Calculated properties

We ran SevenNet-l3i5 (machine-learned potential) on TaNiPt (C2/m) (m/n superlattice, m = 2, n = 2) and found that its formation energy is -0.52 eV/atom. When RuWO4 (P-421m) (m/n superlattice, m = 2, n = 2) is calculated with SCAN, the formation energy is -1.77 eV/atom. We ran DFT (PBEsol) on YScAu2Cd2 (P4mm) (m/n superlattice, m = 4, n = 4) and found that its formation energy is -0.54 eV/atom. When In2Se (R-3m) is calculated with BEEF-vdW (remark: doubtful: it includes the strain energy of another functional's geometry), the formation energy is -0.30 eV/atom. When NbMoCN (P-6m2) (4 + 4 superlattice) is calculated with DFT (PBEsol), the formation energy is -0.54 eV/atom. When Sb3S2 (R-3m) is calculated with SCAN+rVV10 (remark: doubtful: it includes the strain energy of another functional's geometry), the formation energy is -0.09 eV/atom. We ran r2SCAN meta-GGA on LaCuHg2 (Cmcm) and found that its formation energy is -0.31 eV/atom. When cubic Pt3Al is calculated with r²SCAN+rVV10 (remark: doubtful: it includes the strain energy of another functional's geometry), the formation energy is -0.72 eV/atom. When Pt3Al (P4/mbm) is measured, the formation enthalpy is -280 kJ/mol (quoted from the de Boer 1988 and Pretorius 1991 compilations). We ran RPA@PBEsol on VMoMnGe (F-43m) (remark: not the ground state; doubtful: it includes the strain energy of another functional's geometry) and found that its formation energy is -0.11 eV/atom. We ran PET-OMAD-S (machine-learned potential) on LaRhBC (P4/nmm) and found that its formation energy is -0.35 eV/atom. When USbAsO6 (Cm) (m/n superlattice, m = 1, n = 1) is calculated with rVV10, the formation energy is -2.21 eV/atom. We ran MACE-MPA-0 (machine-learned potential) on CrMoP2 (P-3m1) (m/n superlattice, m = 1, n = 1) and found that its formation energy is -0.57 eV/atom. When Y2ZnMg (P4/mmm) is calculated with PET-OMAD-S (machine-learned potential), the formation energy is -0.23 eV/atom. When ZrTa3Sn2 (Fmm2) is calculated with DFT-LDA (remark: doubtful: it includes the strain energy of another functional's geometry), the formation energy is 0.10 eV/atom. We ran LDA+SOC on Hf2AgN (P63/mmc) (remark: doubtful: it includes the strain energy of another functional's geometry) and found that its formation energy is -1.08 eV/atom. When HfAuGeSi (P4/nmm) is calculated with DFT-LDA (remark: doubtful: it includes the strain energy of another functional's geometry), the formation energy is -0.41 eV/atom. We ran mBEEF on Hf2Nb2C2SeS (P-6m2) (1 + 1 superlattice) and found that its formation energy is -1.04 eV/atom. We ran DFT (PBEsol) on Nb2Cu (I4/mcm) and found that its formation energy is 0.09 eV/atom. When YGe2 (P6/mmm) is calculated with r²SCAN+D3(BJ)+SOC, the formation energy is -0.57 eV/atom. We ran DFT (PBEsol) on CrMoAs4 (P-3m1) (m/n superlattice, m = 2, n = 2) and found that its formation energy is -0.10 eV/atom. We ran r2SCAN meta-GGA on MgAu2Al (P63/mmc) and found that its formation energy is -0.54 eV/atom. When Y2CuAgO4 (P-6m2) (m/n superlattice, m = 1, n = 1) is calculated with HSE06 hybrid DFT, the formation energy is -2.51 eV/atom. When ScAlTe3 (Imm2) (m/n superlattice, m = 1, n = 1) is calculated with DFT (PBEsol), the formation energy is -0.57 eV/atom. We ran MS-B86bl on Nb6GeSb (P-4m2) (m/n superlattice, m = 2, n = 2) and found that its formation energy is -0.35 eV/atom. When BaSrIn2Sn2H2 (Pm) (m/n superlattice, m = 1, n = 1) is calculated with HSE06 hybrid DFT, the formation energy is -0.48 eV/atom. When Hf3Pt2Ni (P21/m) is calculated with r2SCAN meta-GGA, the formation energy is -0.96 eV/atom. When V10PtRh (Pmma) (m/n superlattice, m = 2, n = 2) is calculated with DFT (PBEsol), the formation energy is -0.27 eV/atom. We ran MS2 on Ca2MoSeO8 (I-4) (1 + 1 superlattice) (remark: doubtful: it includes the strain energy of another functional's geometry) and found that its formation energy is -2.13 eV/atom. We ran MACE-MPA-0 (machine-learned potential) on Co2HfSiGe (P4/mmm) (m/n superlattice, m = 2, n = 2) and found that its formation energy is -0.59 eV/atom. When ordered Hf0.5Zr0.5B2 (P6/mmm) (m/n superlattice, m = 2, n = 2) is calculated with RPA@r²SCAN, the formation energy is -1.04 eV/atom. When BaSrMg2P2H2 (P3m1) (m/n superlattice, m = 2, n = 2) is calculated with DFT (PBEsol), the formation energy is -0.82 eV/atom. When TiPdAu (Cmmm) (m/n superlattice, m = 1, n = 1) is calculated with vdW-DF-cx (remark: doubtful: it includes the strain energy of another functional's geometry), the formation energy is -0.60 eV/atom.